Computed values

Calculations on Te2MoO9 (space group P4/mmm) with PET-OMat-S (machine-learned potential) yield a lowest optical phonon at the zone centre (negative if imaginary) of -332.3 cm⁻¹.
Calculations on ordered Sc0.8Ga0.2N (space group R-3m) with AM05 yield a volume of 10.8 Å³/atom.
Calculations on monoclinic zirconium oxide (space group P21/c) (uniaxial [010] strain of +2%) with DFT-PBEsol yield an energy relative to the unstrained cell of 3.514 meV/atom and a uniaxial stress, positive in tension of 5.108 GPa.
Calculations on Co2PtNiAs2 (space group P-62m) with DFT-r2SCAN (remark: doubtful) yield a density of states within about 0.4 eV of the Fermi level of 0.620 states/eV per atom.
Calculations on C15 Al2Ca (at a pressure of 2 GPa) with PBE+D4 (remark: without LO-TO splitting) yield a highest zone-center phonon frequency of 377 cm-1.
Calculations on La4O3P2 (space group P-6m2) with DFT-PBE yield a density of 5.555 g/cm³, a mean distance to the nearest neighbour of 2.575 Å, a lattice constant a of 7.610 Å, a lattice constant c of 3.966 Å and a mean distance from the O site to its 4 nearest neighbours of 2.533 Å.
With DFT-PBEsol, we obtain for AsGaInN (space group R3m) a density of states within about 0.2 eV of the Fermi level of 0.378 states/eV per atom and a mean Fermi velocity of 7.627 10⁵ m/s.
With MACE-MPA-0 (machine-learned potential), we obtain for LuO3Sc (space group P3m1) (remark: without LO-TO splitting) a highest zone-center phonon frequency of 519 cm-1.
With DFT-PBEsol, we obtain for Ag2AlCu (space group P3m1) (uniaxial [11-20] strain of -0.8%) a mean transverse strain of 0.250 %.
With DFT-PBEsol, we obtain for anti-CdCl2-type cesium monoxide (at a pressure of 1.5 GPa) a calculated band gap of 1.32 eV. In experiments on Cs2O (R-3m), the band gap is 2.0 eV (n-type).
Calculations on CrN2Nb (space group Pmm2) (+2.4% uniaxial deformation along [001], cell otherwise fixed) with WC yield a calculated band gap of 0.00 eV.
With rev-vdW-DF2, we obtain for PbS3Zr (space group R3m) a volume of 24.6 Å³/atom. When PbS3Zr (Pnma) is measured, the volume is 23.63 Å³/atom (diffraction).
With PBE+D3(BJ), we obtain for CaIPSr (space group Pmm2) a calculated smallest direct gap of 1.134 eV.
Calculations on ordered NiGe0.25Si0.75 (space group Pm) (uniaxial [001] strain of -0.8%) with DFT-PBE yield a density of states within about 0.2 eV of the Fermi level of 0.291 states/eV per atom, an energy relative to the unstrained cell of 0.258 meV/atom and a uniaxial stress, positive in tension of -0.998 GPa.
Calculations on Cu3Au-type Ag3Au with DFT-PBE yield a bulk modulus of 102 GPa.
With MACE-MPA-0 (machine-learned potential), we obtain for Al4BN6Y (space group P3m1) a formation energy of -1.05 eV/atom.
With DFT-PBE, we obtain for TaMn3B4 (space group Pm) a lattice constant a of 7.303 Å, a lattice constant b of 3.134 Å, a lattice constant c of 7.308 Å and a β of the conventional cell of 120.0 °.
Calculations on NaRb5Se3 (space group P-62m) with DFT-PBE yield a formation energy of -0.93 eV/atom.
With DFT-PBE, we obtain for RuSi (space group P63/mmc) (started as NiAs type) (remark: doubtful: it includes the strain energy of another functional's geometry) an energy relative to the P213 structure of 229.0 meV/atom.
With vdW-DF, we obtain for HfZrO4 (space group Pc) (-2.4% biaxial strain in the (001) plane) a calculated smallest direct gap of 4.109 eV.
With PET-OMAD-S (machine-learned potential), we obtain for C3Hf2NTi2 (space group R3m) a bulk modulus of 238 GPa.
With PBE+D3(BJ), we obtain for AlAsBN (space group P-6m2) (+1% equibiaxial strain in (0001), other strain components zero) a mean electron effective mass of 0.26 m_e.
Calculations on ordered Zr0.25Ti0.75Si (space group Pm) ((001) plane strained biaxially by -3%) with DFT-PBE yield a longest distance from Si to its first shell of neighbours of 2.885 Å and a strain normal to the (001) plane of 2.865 %.
Calculations on Na2NiO2 (space group Cmc21) with vdW-DF-cx yield a formation energy of -1.30 eV/atom.